Calculated properties

Formula, Symmetry, System, Method, Remark, Result, measured
Hf3Ge3N8, #166, -, SevenNet-0 (machine-learned potential), -, cell volume per atom 11.8 Å³ per atom, -
Ti6HfNb2In3, #65, +1.2% biaxial strain in the (001) plane, LDA, -, electronic density of states near the Fermi level (within about 0.4 eV) 1.245 states/eV per atom, -
Mg2Cd3Se5, I-4m2, +0.5% biaxial strain in the (001) plane, PET-OMat-S+D3(BJ) (machine-learned potential), -, E_strained − E_unstrained 0.167 meV per atom; average in-plane stress (tensile positive) 0.193 GPa, -
rutile stannic oxide, -, +1% biaxial strain in the (100) plane, PET-OMAD-S+D3(BJ) (machine-learned potential), without LO-TO splitting, highest optical phonon frequency at Γ 735 1/cm, "unstrained SnO2 (rutile, P42/mnm): highest zone-centre phonon = 776 cm⁻¹ (single crystal, B2g, Raman)"
CsKWO2F4, #8, +3% biaxial strain in the (001) plane, r2SCAN, -, unit cell dimension a 11.24 Å; cell parameter along the b axis 6.144 Å; theoretical density 4.533 g/cm3; avg. NN distance rNN 2.106 Å; longest center-to-vertex distance in the O coordination polyhedron 1.801 Å, -
ZnAlPSe, #160, -, HSE06, -, calculated band gap Eg 2.93 eV, -
CuSbTe2, Pnma, -, PET-OMAD-S (machine-learned potential), -, bulk modulus B 38 GPa, -
LaCu4In, #216, -2% biaxial strain in the (001) plane, r2SCAN, -, frequency of the lowest Γ-point optical mode (negative values denote imaginary frequencies) 100.4 1/cm, -
CdAlSbSe, #160, -1.2% biaxial strain in the (0001) plane, PBEsol, -, calculated band gap Eg 0.36 eV, -
RbCdClBr2, #11, -0.75% biaxial strain in the (001) plane, PET-OMAD-S (machine-learned potential), -, cell volume per atom 31.5 Å³ per atom, -
LuScSe2, R3m, -, r2SCAN, -, theoretical density 7.337 g/cm3; avg. NN distance rNN 2.728 Å; unit cell dimension a 3.805 Å; unit cell dimension c 20.47 Å; mean bond length between the Lu site and its 6 nearest neighbours 2.837 Å, -
InNbO3, R3m, -, HSE12, -, calculated minimum direct energy gap 1.975 eV, -
TaMoNiAl, #216, -, EAM (force field), -, cell volume per atom 15.7 Å³ per atom, -
Cs2SN2, #166, -, PBEsol, -, bulk modulus B 17 GPa, -
lanthanum scandate, #161, on the lattice of YScO3, evGW0@PBEsol, -, calculated band gap Eg 7.11 eV, unstrained LaScO3 (Pnma): band gap = 6.0 eV (onset of optical conductivity)
TiZrTa2N4, Pmm2, -, PBEsol, -, bulk modulus B 312 GPa, -
MgHfPd2, #225, +1% biaxial strain in the (111) plane, PBEsol, -, frequency of the lowest Γ-point optical mode (negative values denote imaginary frequencies) 95.68 1/cm, -
iron monotelluride, #225, -, rVV10, not the ground state, magnetic moment 1.45 μB/atom, -
BaAl3Si, #107, -, PET-MAD-S 1.6 (machine-learned potential), -, elastic constant C44 52.72 GPa; isotropic Poisson ratio (VRH) 0.240; longitudinal wave velocity of the polycrystalline aggregate 5.489 km/s; aggregate shear-wave velocity VS 3.212 km/s; Debye temperature (elastic) 376.9 K, -
Ga2AlBN4, P-42m, -, mBJ, -, electron band mass 0.32 mₑ, -
MoCu4Al3, P4/mmm, -, PBEsol, -, elastic constant C33 165.9 GPa; elastic constant C44 90.63 GPa; isotropic Poisson ratio (VRH) 0.350; longitudinal wave velocity of the polycrystalline aggregate 5.704 km/s; aggregate shear-wave velocity VS 2.740 km/s; Debye temperature (elastic) 390.2 K, -
VSn, #191, -, vdW-DF3-opt2, -, electronic density of states near the Fermi level (within about 0.2 eV) 0.866 states/eV per atom, -
MoIr4Al5, #123, -, LDA, doubtful: it includes the strain energy of another functional's geometry, E_form -0.81 eV atom⁻¹, -
ZrAuGa, #216, -, PET-OMat-S (machine-learned potential), -, bulk modulus B 120 GPa, -